Calculated properties

crystal  space group  case  functional  V/N [Å^3/atom]  experimental value
aluminum sulfide  I41md  -  PET-OMat-S+D3(BJ) (machine-learned potential)  23.2  -
Pt2Te  P63/mmc  +4.5% uniaxial strain along [1-100]  HSE06  19.5  -
TaSi5C6  P3m1  -  PBEsol  10.9  -
Ru2AlSi  Fm-3m  -  SevenNet-l3i5 (machine-learned potential)  13.0  -
MgCdV2O7  C2  -  PBEsol  13.0  -
In2NP  P3m1  +1.5% biaxial strain in the (0001) plane  LDA  20.1  -
Ni5AuSn2  Amm2  -  PBEsol  13.4  -
Au2Al  Cmc21  -  WC  16.9  -
Li3H3As2  Pm  -  r2SCAN+D4  15.7  -
NiGa2S4  I-4  -  r2SCAN  20.4  -
Cd2PbSSeTe  I4mm  -  r2SCAN  25.9  -
KNaAl2Si2  P4mm  -  PET-OMat-S (machine-learned potential)  23.9  -
titanium dioxide(B)  -  -  vdW-DF3-opt2  11.9  TiO2 (P42/mnm): volume = 10.41 Å³/atom (diffraction)
Ga2Al4P3Sb3  P-4m2  -  AM05  24.5  -
SnSi3O8  P3  -  HSE06  17.7  -
dinickel boride  I4/mcm  +1.2% strain applied along the [001] axis  PBEsol  8.5  unstrained Ni2B (I4/mcm): volume = 8.82 Å³/atom (diffraction)